First-principles data

crystal  space group  system  functional  remark  result  experiment
ordered CdS0.6Se0.2Te0.2  Imm2  -  SCAN  doubtful: it includes the strain energy of another functional's geometry  formation energy from the elements -0.68 eV atom⁻¹  -
2H-indium monoarsenide  -  (0001)-plane biaxial strain: -3%  B3PW91  -  computed minimum direct band gap 0.543 eV  InAs (wurtzite, P63mc): band gap 0.48 eV (nanostructure, 10 K, polarized photocurrent spectroscopy)
Sc2Ge2Te5  P-3m1  -1.6% biaxial strain in the (0001) plane  HSE06  -  computed band-gap energy 0.82 eV  -
ordered InGa0.5Al0.5O3  R3  under uniaxial strain of -1% in the [0001] direction  mBJ  -  hole effective mass (harmonic mean over directions) 2.157 mₑ  -
KLaHfTiO6  F-43m  -  PBEsol  -  mean atomic volume 12.7 Å3/atom  -
Cd4Mg2SeTe5  Pmm2  -  PBE0@PBE  -  computed band-gap energy 2.59 eV  -
TlMo3N  Pm-3m  -  PBE  -  mean atomic volume 14.8 Å3/atom  -
Mn5CdS6  C2/m  -  LDA  not the ground state; doubtful: it includes the strain energy of another functional's geometry  formation energy from the elements -0.25 eV atom⁻¹  -
ordered Cd0.25Zn0.75S0.5Te0.5  Cmm2  (010)-plane biaxial strain: -2%  PBEsol  -  computed band-gap energy 0.57 eV  -
MgSO4  Cmcm  -  PBE  -  lattice constant a 5.216 Å; lattice constant b 8.005 Å; unit-cell edge length c 6.599 Å; mass density 2.901 g/cm3; ⟨d_NN⟩ 1.574 Å; shortest O–X distance (X in the first shell) 1.465 Å  a = 5.175, b = 7.876, c = 6.495 Å (300 K, neutron powder diffraction, on the paper's own axes), density 2.93 g/cm³
KLiTi4O8  F-43m  -  r2SCAN  doubtful: it includes the strain energy of another functional's geometry  formation energy from the elements -2.93 eV atom⁻¹  -
Nb2MgSe6  P42/mnm  -  SevenNet-0 (machine-learned potential)  -  formation energy from the elements -0.67 eV atom⁻¹  -